{"formula": "CuGa2PSeS", "sg": "C222_1", "xc": "DFT-r2SCAN", "hole effective mass (harmonic mean over directions) [m_e]": 0.339, "Voigt–Reuss–Hill shear modulus [GPa]": 41.01, "aggregate Young's modulus Y (VRH) [GPa]": 105.2, "energy of mixing ΔE_mix (reference states: CuGa2PSe2 and CuGa2PS2, both in space group I-4m2) [meV per atom]": -0.344, "Poisson's ratio (Hill)": 0.282, "polycrystalline longitudinal sound velocity [km/s]": 5.346}
{"formula": "Gd2Si2O7", "sg": "P2_1/c", "xc": "DFT-PBEsol", "a-axis length [Å]": 4.715, "cell parameter along the b axis [Å]": 10.98, "c-axis length [Å]": 5.642}
{"formula": "Ag2B2S3Se", "sg": "C2", "case": "Te_{S} (site 2 of 2), 1 in 12", "xc": "DFT-PBEsol", "energy of substitution [eV]": 1.35}
{"formula": "BaI4", "sg": "P-1", "case": "(100) facet, 17.2 Å film", "xc": "DFT-r2SCAN", "mean nearest-neighbor separation [Å]": 3.134, "vertical distance between the film's topmost and bottommost nuclei [Å]": 16.49, "minimum interatomic distance [Å]": 2.907}
{"formula": "Rb2ReI6", "sg": "Fm-3m", "case": "(111) facet, 19.4 Å film", "xc": "DFT (LDA)", "remark": "not the ground state", "electron affinity [eV]": 4.87}
{"formula": "AuInTe2", "sg": "Pccm", "case": "freestanding sheet, 2 layers", "xc": "r2SCAN+D3(BJ)", "electron affinity [eV]": 4.25}
{"formula": "Na3Mn2SbO6", "sg": "C2/m", "expt.": "a = 5.49, b = 9.484, c = 5.711 Å (298 K, powder X-ray diffraction, on the paper's own axes)", "xc": "DFT-HSE06", "a-axis length [Å]": 5.493, "cell parameter along the b axis [Å]": 9.483, "c-axis length [Å]": 5.705}
{"formula": "Cs2PoCl2Br4", "sg": "I4/mmm", "xc": "HISS+SOC", "electron effective mass [m_e]": 1.56}
{"formula": "BaMg2AuAg", "sg": "I4mm", "xc": "PBEsol+D3(BJ)", "density of states within about 0.2 eV of the Fermi energy [states/eV per atom]": 0.511}
{"formula": "AgCd2GaO4", "sg": "I-42m", "xc": "DFT-PBEsol", "density of states within about 0.2 eV of the Fermi energy [states/eV per atom]": 0.276}
{"formula": "SrRuOsO6", "sg": "P312", "case": "(11-20) facet, 10.5 Å film", "xc": "DFT-PBEsol", "surface energy per unit area [J/m^2]": 0.99}
{"formula": "MgF2", "sg": "Pbcn", "case": "(010) surface, 8.3 Å film", "xc": "sX-LDA", "ionisation energy [eV]": 10.97}
{"formula": "Ir2RhAl8", "sg": "Immm", "xc": "DFT-r2SCAN", "volume [A^3/atom]": 14.9}
{"formula": "MoNiCu2", "sg": "P4mm", "case": "(110) surface, 3.7 Å film", "xc": "MS-PBEl", "remark": "doubtful: it includes the strain energy of another functional's geometry", "surface energy per unit area [J/m^2]": 2.11}
{"formula": "InGaAlSb3", "sg": "P2", "xc": "DFT-HSE06", "computed largest energy gap near the Fermi level [eV]": 0.933, "computed E_LUMO − E_HOMO [eV]": 0.933}
{"formula": "SrCu4Ga4", "sg": "I4/m", "case": "(101) facet, 7.9 Å film", "xc": "BLYP", "remark": "doubtful: it includes the strain energy of another functional's geometry", "surface energy per unit area [J/m^2]": 0.60}